crystal  symmetry  system  experimental value  functional  remark  result
zirconium hafnium carbide (ZrHfC2)  R-3m  (10-10) surface, d_slab = 5.7 Å  -  r2SCAN  -  density of states N(E) averaged over approximately E_F ± 0.2 eV 0.636 states/eV per atom
intermetallic ScHfCo2(110) surface  Fm-3m  d_slab = 4.4 Å  -  PBE  -  density of states N(E) averaged over approximately E_F ± 0.2 eV 0.947 states/eV per atom; maximum atom-resolved spin moment 0.000 μ_B
WC-type niobium nitride(11-20) surface  -  d_slab = 7.3 Å  -  PBE  -  density of states N(E) averaged over approximately E_F ± 0.2 eV 0.567 states/eV per atom
TiS2 (titanium disulfide)  P-3m1  -  -  PBE  -  density of states N(E) averaged over approximately E_F ± 0.2 eV 0.178 states/eV per atom; average Fermi velocity 3.352 10⁵ m/s
L12 PdCu3  Pm-3m  (111) surface, 6.3 Å film  -  PBE  doubtful  density of states N(E) averaged over approximately E_F ± 0.2 eV 0.280 states/eV per atom
intermetallic YPb3(111) surface  Pm-3m  d_slab = 8.5 Å  -  r2SCAN  doubtful  density of states N(E) averaged over approximately E_F ± 0.2 eV 0.358 states/eV per atom
TaSiC2(10-10) surface  P6_3mc  d_slab = 13.9 Å  -  PBEsol  -  density of states N(E) averaged over approximately E_F ± 0.2 eV 0.250 states/eV per atom
B31 manganese phosphide  -  -  ordered moment = 1.29 μB (for Mn)  PBE  -  density of states N(E) averaged over approximately E_F ± 0.2 eV 0.525 states/eV per atom; spin polarization near the Fermi level -49.27 %; maximum atom-resolved spin moment 1.491 μ_B
titanium tantalum silicide (TiTaSi2)  P-6m2  -  -  r2SCAN  -  density of states N(E) averaged over approximately E_F ± 0.2 eV 0.378 states/eV per atom; average Fermi velocity 7.292 10⁵ m/s
Hf2S (dihafnium sulfide)  P6_3/mmc  (10-10) surface, d_slab = 5.9 Å  -  PBE  -  density of states N(E) averaged over approximately E_F ± 0.2 eV 1.233 states/eV per atom
hafnium niobium vanadium carbide (HfNb2VC4)  R3m  -  -  PBEsol  -  density of states N(E) averaged over approximately E_F ± 0.2 eV 0.412 states/eV per atom
rock salt lutetium bismuthide(001) surface  Fm-3m  d_slab = 15.3 Å  -  PBEsol  -  density of states N(E) averaged over approximately E_F ± 0.2 eV 0.153 states/eV per atom
palladium nickel germanide (PdNiGe2)  P2_1/m  (010) surface, d_slab = 3.5 Å  -  PBEsol  -  density of states N(E) averaged over approximately E_F ± 0.2 eV 0.597 states/eV per atom
hafnium platinum silicide (HfPtSi2)  Pmc2_1  (010) surface, d_slab = 6.8 Å  -  r2SCAN  -  density of states N(E) averaged over approximately E_F ± 0.2 eV 0.640 states/eV per atom
PbGe3  P3m1  -  -  PBE  -  density of states N(E) averaged over approximately E_F ± 0.2 eV 0.129 states/eV per atom
palladium nickel germanide (PdNiGe)  P4/nmm  (001) surface, d_slab = 12.4 Å  -  r2SCAN  -  density of states N(E) averaged over approximately E_F ± 0.2 eV 0.198 states/eV per atom
PtCdSb3  I4mm  sheet, 1 layer  -  r2SCAN  -  density of states N(E) averaged over approximately E_F ± 0.2 eV 0.409 states/eV per atom
intermetallic Li3Au  Fm-3m  -  -  PBE  -  density of states N(E) averaged over approximately E_F ± 0.2 eV 0.333 states/eV per atom; average Fermi velocity 7.120 10⁵ m/s
fcc palladium  -  -  -  PBE+SOC  -  density of states N(E) averaged over approximately E_F ± 0.2 eV 2.046 states/eV per atom; average Fermi velocity 2.896 10⁵ m/s
intermetallic AlCu(101) surface  P4/mmm  d_slab = 10.7 Å  -  r2SCAN  -  density of states N(E) averaged over approximately E_F ± 0.2 eV 0.215 states/eV per atom
titanium vanadium oxide (TiVO4)  P-42_1m  (100) surface, d_slab = 6.9 Å  -  PBE  doubtful  density of states N(E) averaged over approximately E_F ± 0.2 eV 0.275 states/eV per atom; spin polarization near the Fermi level 85.23 %
Zr2CN(11-20) surface  R-3m  d_slab = 4.9 Å  -  PBE  -  density of states N(E) averaged over approximately E_F ± 0.2 eV 0.421 states/eV per atom
CrPAs(100) surface  C2/m  d_slab = 7.3 Å  -  r2SCAN  doubtful  density of states N(E) averaged over approximately E_F ± 0.2 eV 0.638 states/eV per atom
W3Ge2Si4  C2/m  (100) surface, 11.9 Å film  -  RPBE  -  density of states N(E) averaged over approximately E_F ± 0.2 eV 0.341 states/eV per atom
hcp copper  -  -  -  WC  -  density of states N(E) averaged over approximately E_F ± 0.2 eV 0.325 states/eV per atom; average Fermi velocity 9.617 10⁵ m/s
intermetallic NiAl5(001) surface  P2/m  d_slab = 6.6 Å  -  r2SCAN  -  density of states N(E) averaged over approximately E_F ± 0.2 eV 0.456 states/eV per atom
B20 nickel monosilicide(001) surface  -  d_slab = 6.7 Å  -  r2SCAN  -  density of states N(E) averaged over approximately E_F ± 0.2 eV 0.358 states/eV per atom
TiSi (titanium monosilicide)  Fm-3m  (110) surface, d_slab = 3.6 Å  -  PBE  doubtful  density of states N(E) averaged over approximately E_F ± 0.2 eV 0.994 states/eV per atom
intermetallic Pb3Sn  -  thin (0001)-oriented layer, with a thickness of about 11 Å  -  LDA  -  density of states N(E) averaged over approximately E_F ± 0.2 eV 0.556 states/eV per atom
cadmium manganese telluride (CdMnTe2)  P-3m1  (11-20) surface, d_slab = 6.1 Å  -  LDA  -  density of states N(E) averaged over approximately E_F ± 0.2 eV 0.549 states/eV per atom; spin polarization near the Fermi level -4.24 %; maximum atom-resolved spin moment 4.028 μ_B
Ti3CN2  Immm  -  -  PBE  -  density of states N(E) averaged over approximately E_F ± 0.2 eV 0.367 states/eV per atom
TiTaGe2Si2(110) surface  F222  d_slab = 6.3 Å  -  PBEsol  -  density of states N(E) averaged over approximately E_F ± 0.2 eV 0.573 states/eV per atom